Calculated properties

DFT (PBE) gives La4N2S3 (space group Pnnm) a mean electron effective mass of 0.96 m_e. DFT (PBEsol) gives Mg3CTe (space group Pm-3m) (-2.4% biaxial strain parallel to (001)) a calculated smallest direct gap of 0.457 eV. CHGNet 0.3.0 (machine-learned potential) predicts that TaTiN2 (space group P4/mmm) (+0.8% biaxial strain parallel to (001)) has a lowest optical phonon at the zone centre (negative if imaginary) of -118.4 cm⁻¹. vdW-DF-cx gives ScCu3In2O6 (space group C2/m) (remark: doubtful: it includes the strain energy of another functional's geometry) a formation energy of -1.63 eV/atom. SevenNet-l3i5 (machine-learned potential) gives Mg2SnPCl3 (space group P4/mmm) a bulk modulus of 62 GPa. GW (G₀W₀@PBE) gives LaNbO4 (space group P-4m2) (lattice fixed to that of YNbO4) a calculated smallest direct gap of 2.227 eV. Experimentally, unstrained LaNbO4 (monoclinic fergusonite, C2/c) has a band gap of 4.35 eV (powder, UV-vis diffuse reflectance). HSE06@PBE gives Pb3SO6 (space group P21/m) a calculated smallest direct gap of 3.839 eV. PBE0 predicts that MgMnTe2 (space group P-4m2) has a calculated band gap of 3.92 eV. HSE06@PBE predicts that Ga7AlN8 (space group P3m1) (-2% biaxial strain parallel to (0001)) has a calculated smallest direct gap of 3.482 eV. DFT (PBEsol) gives Li6CoMnN4 (space group I222) (remark: doubtful) a formation energy of -0.55 eV/atom. SevenNet-0 (machine-learned potential) predicts that Mn4GaAlP4 (space group C2/m) (remark: doubtful: it relaxed to a cell whose proportions differ from the given one's by over 8%; without LO-TO splitting) has a highest zone-center phonon frequency of 390 cm-1. SevenNet-l3i5 (machine-learned potential) predicts that Cd2SnGeO6 (space group R3) has an elastic constant C44 of 68.03 GPa, a Poisson's ratio (Hill average) of 0.300, a longitudinal speed of sound in a polycrystal of 5.855 km/s, a transverse speed of sound in a polycrystal of 3.132 km/s and an elastic Debye temperature of 456.3 K. TPSS gives B1 ZrN a volume of 12.1 Å³/atom. In experiments on ZrN (Fm-3m), the volume is 11.99 Å³/atom (diffraction). DFT-LDA gives NaBiTi2O6 (space group Cmm2) (P = 4 GPa) an enthalpy relative to the P4mm structure of 0.030 meV/atom. DFT (PBE) predicts that TaNbO5 (space group Pmm2) ((001)-plane biaxial strain: +2%, cell clamped out of plane) has a mean distance to the nearest neighbour of 1.950 Å, a shortest distance from O to its first shell of neighbours of 1.886 Å and a longest distance from O to its first shell of neighbours of 2.112 Å. EAM (force field) predicts that CoAg (space group Cmmm) has a bulk modulus of 139 GPa.